Simulation summary

Formula & Symmetry & Method & Result & lab value \\
\hline
KBi5S8 & Cm & HSE06 & formation enthalpy -0.46 eV atom⁻¹ & - \\
Ba2MnTeO6 & Fm-3m & r2SCAN & maximum on-site magnetic moment 4.13 Bohr magnetons; μ_0M_s 0.00 T; energy of the lowest non-ferromagnetic order relative to the ferromagnetic state -52 meV per magnetic atom & ordered moment 4.34 μB (for Mn, 2.1 K, neutron powder diffraction) \\
AgMg2GaSe4 & I-42m & r2SCAN+rVV10 & crystal density 4.46 g/cm3; E_hull (compound itself excluded from the hull) 17 meV atom⁻¹; cohesive energy per atom 3.56 eV atom⁻¹ & - \\
CuAlGeSe4 & I-4 & HSE06 & calculated lowest direct bandgap 2.13 eV & - \\